{"compound": "PtV3N", "space_group": "Pm-3m, No. 221", "method": "rVV10", "remark": "without LO-TO splitting", "highest phonon wavenumber at q = 0 (without LO–TO splitting) [cm^-1]": 683}
{"compound": "Ga2Au2ScSr", "space_group": "P-3m1, No. 164", "method": "PBEsol", "remark": "without LO-TO splitting", "highest phonon wavenumber at q = 0 (without LO–TO splitting) [cm^-1]": 220}
{"compound": "Bi2CaO6", "space_group": "P-31m, No. 162", "method": "PBEsol", "remark": "without LO-TO splitting", "highest phonon wavenumber at q = 0 (without LO–TO splitting) [cm^-1]": 559}
{"compound": "PdRb2F5", "space_group": "P4/mmm, No. 123", "system": "+1.2% (100) biaxial strain", "method": "r2SCAN", "remark": "without LO-TO splitting", "highest phonon wavenumber at q = 0 (without LO–TO splitting) [cm^-1]": 539}
{"compound": "CuRb3I2", "space_group": "Immm, No. 71", "system": "(001) in-plane biaxial strain of +1.5%, no out-of-plane cell relaxation", "method": "LDA+U", "remark": "without LO-TO splitting", "highest phonon wavenumber at q = 0 (without LO–TO splitting) [cm^-1]": 86}
{"compound": "3R-InCuO2", "system": "uniaxial ε_[11-20] = +1.5%, ε⊥ = 0", "method": "HISS", "remark": "without LO-TO splitting", "highest phonon wavenumber at q = 0 (without LO–TO splitting) [cm^-1]": 694, "experiment": "unstrained InCuO2 (3-layer polytype, R-3m): highest zone-centre phonon = 678 cm⁻¹ (powder, Raman)"}
{"compound": "Ga2CS", "space_group": "I-42d, No. 122", "system": "(100) in-plane biaxial strain of -3.6%, no out-of-plane cell relaxation", "method": "r2SCAN", "remark": "without LO-TO splitting", "highest phonon wavenumber at q = 0 (without LO–TO splitting) [cm^-1]": 764}
{"compound": "Ca4BaO5", "space_group": "C2/m, No. 12", "method": "rigid-ion Morse (force field)", "remark": "without LO-TO splitting", "highest phonon wavenumber at q = 0 (without LO–TO splitting) [cm^-1]": 534}
{"compound": "Cd3Mg2Se5", "space_group": "R-3m, No. 166", "system": "shear strain of +5.4% between the [1-100] and [11-20] directions", "method": "r2SCAN", "remark": "without LO-TO splitting", "highest phonon wavenumber at q = 0 (without LO–TO splitting) [cm^-1]": 303}
{"compound": "Sr6ZrO8", "space_group": "Fm-3m", "method": "rigid-ion Morse (force field)", "remark": "without LO-TO splitting", "highest phonon wavenumber at q = 0 (without LO–TO splitting) [cm^-1]": 682}
{"compound": "TiIr3", "space_group": "P63/mmc", "method": "MACE-MPA-0 (machine-learned potential)", "remark": "without LO-TO splitting", "highest phonon wavenumber at q = 0 (without LO–TO splitting) [cm^-1]": 199}
{"compound": "PbCl4", "space_group": "I-42m", "system": "at 4.5 GPa", "method": "rVV10", "remark": "without LO-TO splitting", "highest phonon wavenumber at q = 0 (without LO–TO splitting) [cm^-1]": 332}